Computed values

Ca2ZrO3 [P63/mmc] by r²SCAN -> volume 12.9 Å³ per atom
LaBiO2 [R-3m] by r2SCAN+rVV10 -> volume 21.0 Å³ per atom
Sc2SbS5 [P-1] by r2SCAN+rVV10 -> volume 23.7 Å³ per atom
Pd2SnRuTe6 [P21/c], treated as non-magnetic by r2SCAN+rVV10 -> volume 24.1 Å³ per atom
TlI-type tin(II) sulfide by r2SCAN+rVV10 -> volume 23.9 Å³ per atom; vs measured: SnS (Pnma): volume 24.19 Å³/atom (diffraction)
Ta9B19N25 [P3] by r²SCAN -> volume 7.8 Å³ per atom
NiBO2 [I-42d] by r2SCAN+U -> volume 8.0 Å³ per atom
K4LiSn2N3 [C2] by r²SCAN -> volume 31.6 Å³ per atom
Sb4Te3Se3 [Cm] by r2SCAN+rVV10 -> volume 30.1 Å³ per atom
NiAlSb [P-3m1] by r2SCAN+rVV10 -> volume 18.2 Å³ per atom
Ba2NiAs2 [Pbam] by r²SCAN -> volume 30.1 Å³ per atom
Ta4N [Fddd], treated as non-magnetic by r²SCAN -> volume 15.5 Å³ per atom
Sr7LaHf2V6O24 [R-3m] by GGA-PBEsol -> volume 11.8 Å³ per atom
Ba5CuC2O2 [C2/m] by r²SCAN -> volume 29.8 Å³ per atom
PdInF5 [C2] by r²SCAN -> volume 14.2 Å³ per atom
Ga19Ru4O15 [P-1], treated as non-magnetic by r²SCAN -> volume 11.6 Å³ per atom
TiO(CO3) [P21/c] by r2SCAN+rVV10 -> volume 10.7 Å³ per atom
Ba2SrAl2N4 [Fmmm] by r²SCAN -> volume 17.2 Å³ per atom
Pb2TiO3 [P21/m] by r2SCAN+U+rVV10 -> volume 16.2 Å³ per atom
Cs2AgCu2BeF10 [Cm] by r2SCAN+U -> volume 15.9 Å³ per atom
FeCoNi4 [Pmmm] by r²SCAN -> volume 10.7 Å³ per atom
AlMo5O9 [P2/c] by r2SCAN+U -> volume 11.1 Å³ per atom
BaCdO2 [Fdd2] by r²SCAN -> volume 17.6 Å³ per atom; vs measured: BaCdO2 (Pnma): volume 16.86 Å³/atom (diffraction)
Y2SnSe4 [Pnma] by r2SCAN+rVV10 -> volume 27.5 Å³ per atom